DFT results

formula, space group, case, functional, remark, result, expt.
Ca3Mn2O7, Cmc21, -, PBE+U, -, maximum local spin moment 3.100 Bohr magnetons, -
NbO₈Ti₃, P2/m, -, PBE, -, formation energy -2.93 eV/atom, -
ordered Cd₀.₅Zn₀.₅S, P6̄m2, initial symmetry P6̄m2, GLLB-SC, -, calculated Eg (direct) 1.662 eV, -
C₄Ge₂Pb₃Ta₃, P3m1, -, rev-vdW-DF2, -, formation energy 0.71 eV/atom, -
CuO₄Sn₃, P4mm, +1% (001) biaxial strain, rev-vdW-DF2, -, electronic DOS in a window of about ±0.2 eV centered on the Fermi energy 0.225 states/eV per atom; energy relative to the unstrained structure 1.802 meV per atom; average of the two in-plane principal stresses (tension taken as positive) 1.826 GPa, -
WMoO6, P4/mmm, -, PET-OMAD-S (machine-learned potential), -, lowest Γ-point phonon frequency excluding acoustic modes (imaginary reported as negative) -289.7 1/cm, -
YScAlN3, Cmmm, -, PBEsol, doubtful: the gap is so narrow that the bands may be inverted, harmonic mean of the directional hole effective masses 0.358 m_e, -
CuCoSeTe, -, sheet, rSCAN, doubtful, work function φ 4.94 eV, -
O₆Pb₂SnZr, P4mm, -, MACE-MPA-0 (machine-learned potential), without LO-TO splitting, top zone-centre optical mode 695 1/cm, -
zinc-blende SiGe, F-43m, -, r2SCAN, -, energy relative to the P3m1 phase -5.76 meV per atom, -
Be₂Mn, P6₃/mmc, +0.8% (0001) biaxial strain, PBEsol, -, V/N 8.4 Å^3/atom, -
N₄Sn₃, P6₃/m, under 20 GPa, HSE06@PBE, -, calculated Eg (direct) 2.016 eV, "N4Sn3 (γ, spinel, Fd-3m) at ambient pressure: band gap 1.6 eV (direct, approximate)"
OPb, -, "sheet, uniaxial Δa/a0 = +2% at fixed transverse dimensions, with a the shortest lattice vector", r2SCAN, -, energy relative to the unstrained structure 1.978 meV per atom; uniaxial membrane stress (negative in compression) 1.120 N/m, -
CeLaTe₆, -, "sheet, biaxial strain ε∥ = +0.5%", r2SCAN, doubtful, work function φ 5.04 eV, -
HfZr5N6, P-6m2, -, PET-OMat-S (machine-learned potential), -, V/N 12.1 Å^3/atom, -
RuCoNiSi6, P3m1, -, PET-OMat-S (machine-learned potential), -, lowest Γ-point phonon frequency excluding acoustic modes (imaginary reported as negative) 81.41 1/cm, -
SrZrO3, Imma, -, CHGNet 0.3.0 (machine-learned potential), -, V/N 14.4 Å^3/atom, SrZrO3 (Pnma): volume 13.79 Å³/atom (diffraction)
BrNa, P6₃/mmc, initial symmetry P6̄2m, AM05, -, V/N 27.7 Å^3/atom, BrNa (Fm-3m): volume 26.64 Å³/atom (diffraction)
ordered Bi₂Se₀.₅Te₂.₅, Cm, -, LDA, -, formation energy -0.18 eV/atom, -
HfO₃Zn, R3c, -1% (112̄0) biaxial strain, PBEsol, -, average electron effective mass 0.38 m_e, -
Si2CN4, Aea2, -, GFN1-xTB (tight binding), doubtful, harmonic mean of the directional hole effective masses 2.671 m_e, -
ordered Si₀.₅Sn₀.₅, Cm, -2% (100) biaxial strain, PBEsol, -, V/N 26.0 Å^3/atom, -
Se₂Ta, -, "sheet, uniaxial strain εyy = -2%, y in-plane and ⊥ shortest lattice vector", PBE, -, work function φ 5.38 eV, -
marcasite-type As₂Os, -, +1% (010) biaxial strain, MACE-MPA-0 (machine-learned potential), -, V/N 17.4 Å^3/atom, unstrained As2Os (Pnnm): volume 16.82 Å³/atom (diffraction)
Ga₈SSe₃Te₄, P3m1, -, PBE, -, calculated E_gap 0.23 eV, -
Ru2PtNi, P2/m, at 6 GPa, PBE, -, V/N 13.3 Å^3/atom, -
half-Heusler CdCuSb, -, -, PBE, -, ρ 7.586 g cm⁻³; mean nearest-neighbor separation 2.766 Å; lattice constant a 6.388 Å; average Cd-site bond length (4 nearest neighbors) 2.766 Å, a = 6.262 Å (cubic fluorite-like)
Al₃Au₃Ni₂, P4mm, -, MACE-MPA-0 (machine-learned potential), -, formation energy -0.30 eV/atom, -
BiSbSeTe₂, -, "sheet, uniaxially strained by -3% along a shortest lattice vector", HSE06@PBE, -, calculated Eg (direct) 1.380 eV, -
GeSiN2O, P21, "+1.5% biaxial strain in the (100) plane, other dimensions held", r2SCAN, doubtful, harmonic mean of the directional hole effective masses 4.591 m_e, -
Hf₆N₈TaZr, Fmm2, +3% (100) biaxial strain, MACE-MPA-0 (machine-learned potential), -, V/N 12.0 Å^3/atom, -
N₂NbTi, I4₁/amd, -, PBEsol, -, calculated E_gap 0.00 eV, -